YCl (R-3m, no. 166) | vdW-DF-C09 | atomic volume: 27 Å³/atom
AlB3N2P2 (P21/m) | PET-MAD-S 1.6+D3(BJ) (machine-learned potential) | atomic volume: 13 Å³/atom
LiNiO2 (C2/m, no. 12) | PET-OMat-S (machine-learned potential) | atomic volume: 9 Å³/atom
hexagonal close-packed Ni | PBE | atomic volume: 11 Å³/atom [observed: Ni (Fm-3m): volume 10.94 Å³/atom (293 K, diffraction)]
orthorhombic MgSiN2 (Pna21) | PET-MAD-S 1.6 (machine-learned potential) | atomic volume: 11 Å³/atom
W3Au (Fm-3m, no. 225) | PET-OMat-S (machine-learned potential) | atomic volume: 17 Å³/atom
GaAl3B2As5P (Cm, no. 8) | PET-OMat-S (machine-learned potential) | atomic volume: 20 Å³/atom
spinel Fe2GaO4 | PBE+U | atomic volume: 11 Å³/atom